LDA+U gives cubic Sr2NiWO6 [Fm-3m] a largest local magnetic moment (spin contribution) of 1.665 μ_B. Experiment gives Sr2NiWO6 (tetragonal B-site ordered double perovskite, I4/m) an ordered moment of 1.9 μB (for Ni, 1.5 K, neutron powder diffraction).
PBE+U predicts that the silver cobalt iron fluoride AgCoFeF₆ [P4₂nm, no. 102] has a largest local magnetic moment (spin contribution) of 4.390 μ_B.
r²SCAN predicts that the silver chromium zirconium telluride AgCrZrTe₄ [P2/m, no. 10] has a largest local magnetic moment (spin contribution) of 3.303 μ_B.
PBE gives KEuAu2As2 [P-3m1] a largest local magnetic moment (spin contribution) of 6.882 μ_B.